Computed values

Formula & Symmetry & System & Theory & Calculated smallest valence-to-conduction band gap at the same k-point [eV] & measured \\
\hline
K$_4$H$_3$F & I4/mmm, no. 139 & at 6 GPa & DFT-r2SCAN & 4.090 & - \\
MgCN2 & R-3m & +0.5% uniaxial strain along [0001] & GW (G₀W₀@r2SCAN) & 6.767 & - \\
K$_2$SrMgP$_2$ & P-4m2, no. 115 & on the lattice of K2CaMgP2 & HSEsol & 2.281 & - \\
ordered Mg$_{0.75}$Hg$_{0.25}$Te & P-43m, no. 215 & +1.5% uniaxial strain along [001] & DD-RSH-CAM & 2.292 & - \\
CsRb$_2$MgBr$_5$ & Immm, no. 71 & +1.5% biaxial strain in the (100) plane, other dimensions held & DFT-HSE06 & 4.932 & - \\
SnS & Cmc21 & -1.5% biaxial strain in the (001) plane & r2SCANh & 1.809 & unstrained SnS (orthorhombic, Pnma): smallest direct gap = 1.3 eV (approximate) \\
MgCd$_2$Se$_3$ & P-3m1, no. 164 & - & DFT-HSE06 & 1.683 & - \\
Al$_2$GeSe & I-42d, no. 122 & +1% biaxial strain in the (001) plane & DFT (LDA) & 1.224 & - \\
PdMgF$_6$ & R-3, no. 148 & - & DFT (LDA) & 1.995 & - \\
4H-tin(IV) sulfide & - & +1.8% shear strain between [0001] and [1-100] & evGW0@r2SCAN & 2.904 & unstrained SnS2 (P-3m1): smallest direct gap = 2.88 eV (optical measurement) \\
ordered CdSe$_{0.5}$Te$_{0.5}$ & I-42d, no. 122 & at 2 GPa & DFT-PBEsol & 0.600 & - \\
Cs$_2$Rb$_2$NaAg$_3$S$_4$ & Fmm2, no. 42 & on the lattice of Cs2Rb2K3NaS4 & DFT-HSE06 & 1.792 & - \\
Al$_2$B$_3$N$_5$ & I-4m2, no. 119 & at 5 GPa & SCAN & 3.840 & - \\
NaLiMgS2 & P3m1 & - & LDA+SOC & 2.630 & - \\
Ag$_2$TlBiCl$_6$ & R3, no. 146 & +1% biaxial strain in the (0001) plane & DFT-HSE06 & 4.075 & - \\
Pb$_2$CdSnS$_4$ & R-3m, no. 166 & on the lattice of Pb2CdSnSe4 & B3LYP & 1.512 & - \\
Sr$_2$H$_3$Br & P-3m1, no. 164 & - & BLYP & 2.380 & - \\
In$_2$ZrF$_6$ & C2/m, no. 12 & +2% uniaxial strain along [100] & HISS & 4.105 & - \\
carbon & Fd-3m, no. 227 & - & r2SCAN+D3(BJ)-ATM & 5.898 & smallest direct gap = 7.02 eV (diamond, single crystal, 295 K, type IIb, optical) \\
3R-tungsten diselenide & - & - & HSE06+D3(BJ) & 2.043 & WSe2 (P63/mmc): smallest direct gap = 1.69 eV (0 K, reflectance of the A exciton) \\
MgHgBe$_2$Te$_4$ & P3m1, no. 156 & - & evGW0@r2SCAN & 1.876 & - \\
HfTi$_2$SSe$_5$ & P3m1, no. 156 & on the lattice of HfSn2SSe5 & HSE06+D3(BJ) & 0.954 & - \\
Pb$_4$S$_2$SeTe & I-4m2, no. 119 & - & DFT-HSE06 & 0.554 & - \\
Lu2Y2GaN5 & R-3m & - & OFR2 & 1.190 & - \\